{"formula": "thortveitite-type In2Si2O7", "xc": "PBE", "computed lowest direct band-gap energy E_dir [eV]": 2.545}
{"formula": "Nb2O5", "sg": "Pbam", "case": "+1.5% biaxial strain in the (001) plane, other dimensions held", "xc": "HSE06", "computed lowest direct band-gap energy E_dir [eV]": 3.950, "lab value": "unstrained Nb2O5 (orthorhombic, Pbam): band gap 3.5 eV"}
{"formula": "cubic LaAlO3", "sg": "Pm-3m, cubic", "case": "uniaxial strain ε = +2% along [110]", "xc": "SCAN", "computed lowest direct band-gap energy E_dir [eV]": 3.888, "lab value": "unstrained LaAlO3 (perovskite, R-3c): band gap 5.6 eV"}
{"formula": "BaCu2Se2", "sg": "I4/mmm, tetragonal", "xc": "HSE03", "computed lowest direct band-gap energy E_dir [eV]": 1.089, "lab value": "BaCu2Se2 (Pnma): optical gap 1.8 eV (roughly, at room temperature, by optical transmission and diffuse reflectance, on a polycrystal)"}
{"formula": "KGaSnO4", "sg": "P63", "xc": "PBEsol", "computed lowest direct band-gap energy E_dir [eV]": 2.399}
{"formula": "CuPt-type InGaP2", "case": "-3.6% biaxial strain in (10-10), no Poisson relaxation", "xc": "RPBE", "computed lowest direct band-gap energy E_dir [eV]": 0.856, "lab value": "unstrained Ga0.5In0.5P (CuPt-ordered, R3m): band gap 1.85 eV (298 K, ordered alloy, smallest gap observed)"}
{"formula": "InTe", "sg": "P63/mmc, hexagonal", "xc": "LDA", "computed lowest direct band-gap energy E_dir [eV]": 0.288, "lab value": "InTe (P63/mmc): band gap 1.8 eV (film, 2 layers, scanning tunnelling spectroscopy)"}
{"formula": "Al2PSb", "sg": "R3m, rhombohedral", "case": "pressure: 2 GPa", "xc": "GW (G₀W₀@PBEsol)", "computed lowest direct band-gap energy E_dir [eV]": 1.214}
{"formula": "Sc2PbSnO6", "sg": "Pmm2", "xc": "PBE0", "computed lowest direct band-gap energy E_dir [eV]": 3.079}
{"formula": "WO3", "sg": "Cmcm", "case": "+0.8% biaxial strain in the (010) plane", "xc": "vdW-DF-cx", "computed lowest direct band-gap energy E_dir [eV]": 1.127, "lab value": "unstrained WO3 (P21/c): smallest direct gap 3.5 eV (direct optical gap, photoelectrochemical)"}
{"formula": "wurtzite CdSe", "sg": "P63mc, hexagonal", "xc": "PBEsol", "computed lowest direct band-gap energy E_dir [eV]": 0.416, "lab value": "band gap 1.7 eV (bulk)"}
{"formula": "Zr3HfO8", "sg": "P-4m2", "xc": "GW (G₀W₀@PBE)", "computed lowest direct band-gap energy E_dir [eV]": 5.729}
{"formula": "cubic RbPbI3", "case": "at the lattice parameters of CsPbI3", "xc": "PBEsol0", "computed lowest direct band-gap energy E_dir [eV]": 2.486}
{"formula": "La2YLuO6", "sg": "Pm", "case": "-0.8% biaxial strain in the (100) plane", "xc": "HSE06", "computed lowest direct band-gap energy E_dir [eV]": 5.656}
{"formula": "alpha-cristobalite SiO2", "sg": "P41212, tetragonal", "case": "ε_biax = +3.6% in the (001) plane", "xc": "HSEsol", "computed lowest direct band-gap energy E_dir [eV]": 7.200, "lab value": "unstrained SiO2 (P42/mnm): optical gap 8.75 eV (single crystal, 290 K, optical absorption threshold)"}
{"formula": "Y3ScIn4Ga4N12", "sg": "P3m1, trigonal", "case": "at the lattice parameters of Y3ScIn4Al4N12", "xc": "HSE06", "computed lowest direct band-gap energy E_dir [eV]": 2.727}
{"formula": "GeBi2Sb2Te7", "sg": "P-3m1, trigonal", "case": "ε_biax = +1.5% in the (0001) plane", "xc": "HSE06@PBE", "remark": "doubtful: the step to a band edge, which was taken from another method's bands, may not hold here", "computed lowest direct band-gap energy E_dir [eV]": 0.340}
{"formula": "ZrPtS4", "sg": "P2/m, monoclinic", "case": "-3% biaxial strain in (100), no Poisson relaxation", "xc": "LDA", "computed lowest direct band-gap energy E_dir [eV]": 0.373}
{"formula": "Ga3PAs2", "sg": "P3m1, trigonal", "xc": "HSE06@PBE", "computed lowest direct band-gap energy E_dir [eV]": 1.617}
{"formula": "In2TeSe", "sg": "R3m, rhombohedral", "xc": "PBE+D3(BJ)", "remark": "doubtful: the gap is so narrow that the bands may be crossed or inverted", "computed lowest direct band-gap energy E_dir [eV]": 0.069}
{"formula": "Sc4YN5", "sg": "I4/mmm, tetragonal", "case": "uniaxial strain ε = +0.5% along [001]", "xc": "LAK", "computed lowest direct band-gap energy E_dir [eV]": 0.582}
{"formula": "cubic GaN", "xc": "HSE06", "computed lowest direct band-gap energy E_dir [eV]": 2.771, "lab value": "band gap 3.27 eV (sphalerite)"}
{"formula": "In2AlP3", "sg": "P3m1, trigonal", "xc": "PBE0@PBE", "computed lowest direct band-gap energy E_dir [eV]": 2.605}
{"formula": "Cd3Bi2S2Cl8", "sg": "C2/m, monoclinic", "xc": "PBE+D3", "computed lowest direct band-gap energy E_dir [eV]": 2.805}
{"formula": "Sc2TaVO8", "sg": "I-4, tetragonal", "case": "ε_biax = -1.5% in the (001) plane", "xc": "PBE0+D3(BJ)-ATM", "computed lowest direct band-gap energy E_dir [eV]": 4.910}
{"formula": "orthorhombic PbBr2", "xc": "revPBE", "computed lowest direct band-gap energy E_dir [eV]": 3.341, "lab value": "band gap 4.1 eV (8 K, two-photon excitation spectroscopy)"}
{"formula": "InVO4", "sg": "Cmmm, orthorhombic", "xc": "AM05", "computed lowest direct band-gap energy E_dir [eV]": 0.500}
{"formula": "GeSi3O8", "sg": "C2, monoclinic", "case": "ε_biax = -0.5% in the (001) plane", "xc": "HSE06@PBE", "computed lowest direct band-gap energy E_dir [eV]": 6.592}
{"formula": "InB2N3", "sg": "C2/m", "xc": "HSE06", "remark": "doubtful: the cells may differ in a second way, such as a distortion that only some of them made, so their differences needn't come from the stated change", "computed lowest direct band-gap energy E_dir [eV]": 1.449}
{"formula": "BiAsSeTe2", "sg": "R3m, rhombohedral", "xc": "optB88-vdW", "computed lowest direct band-gap energy E_dir [eV]": 0.221}
{"formula": "Li2ZrMoO6", "sg": "R3, rhombohedral", "xc": "PBE0@PBE", "computed lowest direct band-gap energy E_dir [eV]": 5.303}
{"formula": "NaLiAl2O4", "sg": "Pc, monoclinic", "xc": "TPSS", "computed lowest direct band-gap energy E_dir [eV]": 4.505}